Calculated properties

Within r2SCAN+rVV10, HfTe$_{5}$ (hafnium pentatelluride) (space group Cmcm) (for T = 300 K) is found to have a median speed of heat-carrying phonons along the highest-κ direction of 1.3 km/s and a median τ of heat-carrying phonons along the κ$_{max}$ direction of 9.6 ps. Lu$_{2}$O$_{3}$ (lutetium sesquioxide) (space group R$\bar{3}$c) was studied in DFT (r2SCAN), where its dν/dP of the highest-wavenumber mode equals 4.7 cm-1/GPa, its Grüneisen constant of the highest-frequency vibration equals 1.23, its lowest Grüneisen parameter among modes from 50 cm-1 upward equals 0.65 and its elastic bulk modulus equals 162 GPa. In experiments on Lu2O3 (Ia-3), the bulk modulus is 161 GPa (powder, sonic resonance). FeSi$_{4}$As$_{4}$ (space group P1) was studied in DFT (r2SCAN), where its maximum longitudinal piezoelectric stress coefficient equals 0.21 C/m2, its maximum longitudinal piezoelectric strain coefficient equals 1.5 pC/N, its largest shear piezoelectric strain coefficient equals 3.0 pC/N, its hydrostatic piezoelectric strain coefficient (magnitude) equals 0.5 pC/N, its largest longitudinal piezoelectric voltage constant equals 8.3 mV m/N and its largest squared electromechanical coupling coefficient for thickness vibration equals 0.1 %. ZrNi4P2 (space group P42/mnm) was studied in DFT (r2SCAN), where its vibrational free energy at 50 K equals 43 meV/atom, its vibrational free energy at 100 K equals 41 meV/atom, its vibrational free energy at 200 K equals 28 meV/atom, its vibrational free energy at 298 K equals 6 meV/atom, its vibrational free energy at 600 K equals -103 meV/atom and its vibrational free energy at 1000 K equals -307 meV/atom. perovskite potassium magnesium hydride was studied in DFT (r2SCAN), where its ε$_{∞}$ equals 3.29, its phonon contribution to the static permittivity equals 5.17, its optical refractive index equals 1.82, its birefringence equals 0.000, its sub-bandgap reflectance equals 0.084 and its electronic polarisability equals 6.58 Å³ per formula unit. P-type conduction in BeZnSn$_{2}$As$_{4}$ (space group I$\bar{4}$) was studied in HSE06+SOC, where its thermopower at 600 K for a doping level of 1e+18 cm⁻³ equals 530 μV/K, its thermopower at 600 K for a doping level of 1e+19 cm⁻³ equals 337 μV/K, its thermopower at 600 K for a doping level of 1e+20 cm⁻³ equals 169 μV/K and its thermopower at 600 K for a doping level of 1e+21 cm⁻³ equals 69 μV/K. SiSeS (space group Ima2) was studied in r2SCAN and r2SCAN+rVV10 (remark: signs depend on the cell's orientation), where its ionic contribution to the Pockels coefficient r$_{42}$ equals -0.15 pm/V, its ionic contribution to the Pockels coefficient r$_{23}$ equals 0.02 pm/V, its ionic contribution to the Pockels coefficient r$_{33}$ equals -0.01 pm/V, its ionic contribution to the Pockels coefficient r$_{13}$ equals 0.00 pm/V and its ionic contribution to the Pockels coefficient r$_{51}$ equals -0.09 pm/V. Sc$_{2}$Ga$_{2}$Te (space group R$\bar{3}$m) was studied in PBEsol+SOC, where its phonon energy ħω below which 50% of the resistivity ρ(77 K) arises equals 14 meV.